Crystal, Symmetry, System, Method, Remark, Result, experimental value
Bi2Pd, I4/mmm, "(100) surface, 6.7 Å film", RPBE, -, E_vac − E_F 4.20 eV, -
SnInAu, C2/m, -, GGA-PBE, -, mean atomic volume 24.8 A^3/atom, -
FeLaSi, P4/nmm, "V_La× center, 24-atom cell, from the pure elements", GGA-PBEsol, -, defect formation energy 3.26 eV, -
CdCl₂, P-4m2, "2D sheet, 2 layers", HSE06@PBE, -, calculated E_g^dir 4.651 eV, "bulk CdCl2 (R-3m): band gap 6.4 eV (single crystal, near-normal-incidence reflectance)"
Bi₂Au, Fm-3m, -, MACE-MPA-0 (machine-learned potential), -, formation energy -0.03 eV/atom, -
SnGe4SeTe4, Cm, -, rVV10, -, calculated width of the largest electronic gap close to E_F 0.719 eV; calculated energy of the lowest unoccupied state relative to the highest occupied state 0.719 eV, -
Ni₂GeSi, P2₁, "(0 0 1) facet, 9.1 Å film", LDA, -, surface formation energy 1.04 J/m^2, -
CrCTe, Pmn2₁, "(1 0 0) facet, 5.1 Å film", GGA-PBE, -, mean density of states in a window of roughly ±0.2 eV centred on E_F 0.372 states/eV per atom; spin polarization near the Fermi level 66.79 %; maximum site-projected spin moment 2.357 Bohr magnetons, -
MoW₂Si₆, Immm, "(0 0 1) facet, 19.4 Å film", LDA, -, mean density of states in a window of roughly ±0.2 eV centred on E_F 0.345 states/eV per atom, -
CrSe, P6₃/mmc, "(11-20) facet, 7.4 Å film", GGA-PBEsol, not the ground state, E_vac − E_F 4.33 eV, -
AuScGe, P6₃mc, "(11-20) facet, 8.6 Å film", GGA-PBEsol, doubtful: the gap is so narrow that the bands may be crossed or inverted, calculated E_g^dir 0.184 eV, -
HfTiSi4, Amm2, "(010) surface, 5.4 Å film", optB88-vdW, -, E_vac − E_F 4.35 eV, -